Within r2SCAN meta-GGA, Nb4O5 (#137) (-2.4% biaxial (110) strain at constant perpendicular cell length) is found to have an average nearest-neighbor distance of 2.062 Å, a shortest O nearest-neighbour distance of 2.047 Å and a distance from O to its farthest first-shell neighbor of 2.167 Å. Within HSE06+BSE, C4H6N4O3S2 (P-1) (at 1 GPa) is found to have a binding energy E_bind of the lowest momentum-direct exciton of 1.794 eV, a spectral position of the lowest-energy bright exciton of 3.516 eV and an index of refraction n at a wavelength of 589 nm accounting for electron-hole attraction of 1.906. MgScNO (#57) was studied in LAK, where its effective mass of electrons equals 0.71 m_0. Th3P4-type La3Te4 (uniaxial strain ∥ [110]: +1%) was studied in HSE06 hybrid DFT, where its theoretical E_gap equals 0.00 eV. Ta4Co3 (#191) was studied in EAM (force field), where its volume equals 15.0 Å³/atom. Experiment gives unstrained BiFeO3 (R3c) an ordered moment of 3.8 μB (for Fe, approximate). rhombohedral BiFeO3 (#161) (+1.8% shear deformation between [0001] and [11-20]) was studied in r2SCAN meta-GGA, where its highest spin magnetic moment among all atomic sites equals 3.878 Bohr magnetons, its E(ε) − E(0) equals 0.413 meV/atom and its shear component of the stress tensor equals 0.580 GPa. Measurements on CoPt3 (Pm-3m) find a volume of 14.06 Å³/atom (diffraction). Within PET-OMat-S (machine-learned potential), L12-ordered CoPt3 is found to have a volume of 14.6 Å³/atom. Co6RhNi (Pmm2) was studied in r2SCAN meta-GGA, where its density of electronic states g(E) within roughly 0.2 eV on either side of the Fermi level equals 0.802 states/eV per atom, its spin polarization near the Fermi level equals -60.44 % and its highest spin magnetic moment among all atomic sites equals 1.910 Bohr magnetons. Within GGA-PBEsol, Hf3ZrPd4Ge4 (Cm) (+1% uniaxial strain along [100]) is found to have a density of electronic states g(E) within roughly 0.4 eV on either side of the Fermi level of 0.267 states/eV per atom, an E(ε) − E(0) of 0.871 meV/atom and a uniaxial tensile stress (negative in compression) of 1.656 GPa. MoTa2SnSe8 (P2/m) was studied in GGA-PBEsol, where its density of electronic states g(E) within roughly 0.4 eV on either side of the Fermi level equals 0.305 states/eV per atom. Within GGA-PBEsol, CsPbInBr5Cl (#1) (at 1.5 GPa) (remark: doubtful) is found to have an effective mass of electrons of 0.65 m_0. Fe2PtNiSi4 (Amm2) was studied in OFR2 (remark: doubtful: it includes the strain energy of another functional's geometry), where its heat of formation equals -0.35 eV/atom. HgVF6 (R-3) was studied in r2SCAN meta-GGA (remark: doubtful), where its heat of formation equals -2.53 eV/atom. PtS2Cl6 (P-1) was studied in rev-vdW-DF2, where its theoretical E_gap equals 1.63 eV. Within PBEsol+DMFT, V3Cr3Sb2 (#155) is found to have a maximum long-time d-shell magnetic moment in the paramagnetic phase of 0.345 Bohr magnetons, a largest instantaneous d-shell moment m_inst of 2.058 Bohr magnetons and a quasiparticle mass enhancement of 1.367. NbIrCo2 (#38) (uniaxial strain ∥ [010]: +1%) was studied in GGA-PBEsol, where its volume equals 12.8 Å³/atom. Gd2CN2O2 (P-3m1) (+0.75% biaxial strain in the (0001) plane) was studied in r2SCAN meta-GGA, where its magnetization M equals 2.00 μB per atom. TiMn2Fe5 (#139) ((001)-plane biaxial strain: -3%) was studied in r2SCAN meta-GGA (remark: doubtful), where its density of electronic states g(E) within roughly 0.2 eV on either side of the Fermi level equals 0.702 states/eV per atom, its spin polarization near the Fermi level equals -36.68 %, its highest spin magnetic moment among all atomic sites equals 3.484 Bohr magnetons, its E(ε) − E(0) equals 19.77 meV/atom and its mean biaxial stress (tension positive) equals -8.937 GPa. In2Ga4TeS3Se2 (#8) was studied in r²SCAN+D3(BJ), where its hole effective mass m_h* harmonically averaged over directions equals 0.838 m_0. Ba2LaTaO6 (#148) ((11-20)-plane biaxial strain: -1%) was studied in HSE06 hybrid DFT (remark: doubtful: the cells may differ in a second way, such as a distortion that only some of them made, so their differences needn't come from the stated change), where its theoretical E_gap equals 5.11 eV. Y2CoPdC (#123) ((001)-plane biaxial strain: -1%) was studied in PBEsol+DMFT, where its maximum long-time d-shell magnetic moment in the paramagnetic phase equals 0.210 Bohr magnetons, its largest instantaneous d-shell moment m_inst equals 1.483 Bohr magnetons and its quasiparticle mass enhancement equals 1.220. C18H4Cl4N4S4 (#2) was studied in HSE06+D3(BJ), where its theoretical E_gap equals 1.86 eV. Within optB88-vdW, α-MgCl2 is found to have a single-crystal elastic constant C33 of 30.04 GPa, a single-crystal elastic constant C44 of 6.15 GPa and a polycrystalline Poisson's ratio ν (Hill average) of 0.270. Ti5Ru6 (Immm) (-2% biaxial strain in the (100) plane) was studied in v2-sregTM, where its density of electronic states g(E) within roughly 0.4 eV on either side of the Fermi level equals 0.684 states/eV per atom.